HSE06 run on MgPd₅ (Cmmm), (001) plane strained biaxially by +1.2% finished: calculated band gap = 0.00 eV
MS1 run on CaMgAu₂Al (F222) finished: calculated band gap = 0.00 eV
HSE06 run on Bi2O2Te (I4/mmm), +0.8% biaxial strain in the (110) plane finished: calculated band gap = 0.22 eV
LMBJ run on MgZn₅O₆ (P31m) finished: calculated band gap = 3.14 eV
HSE06 run on VNbCSn (P3̄m1) finished: calculated band gap = 0.00 eV
evGW@r²SCAN run on cadmium orthostannate (Cd₂SnO₄) (Pbam), (100) plane strained biaxially by +1.2% finished: calculated band gap = 1.93 eV
r2SCAN run on Ga₄PAs₂Sb (I4̄2m), same cell size and shape as Al₄PAs₂Sb finished: calculated band gap = 0.85 eV
LDA run on Naples yellow (Pb₂Sb₂O₇) (Imma) finished: calculated band gap = 1.79 eV
DD-RSH-CAM run on MgAgI₃ (R3̄) finished: calculated band gap = 4.60 eV
HSE06 run on SrCaSe₆ (P4̄), same cell size and shape as SrCaS₆ finished: calculated band gap = 1.61 eV
PBEsol run on gallium antimonide (GaSb), (110) plane strained biaxially by -1.5% (remark: doubtful: the gap is so narrow that the bands may be crossed or inverted) finished: calculated band gap = 0.09 eV; vs experiment: unstrained GaSb (sphalerite, F-43m): band gap 0.72 eV (at Γ)
evGW0@r²SCAN run on Al₂Ga₂GeAs₂Se (C2) finished: calculated band gap = 1.84 eV
rVV10 run on NaCl-type cadmium sulphide, (110) plane strained biaxially by +0.5% (remark: doubtful: the gap is so narrow that the bands may be crossed or inverted) finished: calculated band gap = 0.12 eV; vs experiment: unstrained CdS (hexagonal (greenockite)): band gap 2.42 eV (direct)
optB86b-vdW run on TiNbGaAl (Pmmm) finished: calculated band gap = 0.00 eV
HSE06 run on MgZn₃Te₄ (Pmm2) finished: calculated band gap = 2.38 eV; vs experiment: MgZn3Te4 (alloy, F-43m): band gap 2.4 eV (UV-vis-NIR transmittance)
RS-DDH run on CaGa4P4S (R3m) finished: calculated band gap = 1.69 eV
HSE06 run on Ru2GeO (R3m) finished: calculated band gap = 0.00 eV
HSE06 run on Ga3AlAs2P2 (Cmm2) finished: calculated band gap = 1.94 eV
BEEF-vdW run on Zr3Ti3Te4 (Amm2) finished: calculated band gap = 0.00 eV
rSCAN run on HgAlSeI (P3m1), same cell size and shape as HgAlTeI finished: calculated band gap = 0.97 eV
HSE06 run on HfPt2Ga (P63/mmc), +1.5% biaxial strain in the (11-20) plane, other dimensions held finished: calculated band gap = 0.00 eV
r2SCAN run on BaAuZn3 (I4mm) finished: calculated band gap = 0.00 eV
HISS run on Hf₂VMoGa₂ (P4̄m2) finished: calculated band gap = 0.00 eV
DSH run on Cd₄Zn₄S₇Se (P3m1) finished: calculated band gap = 2.19 eV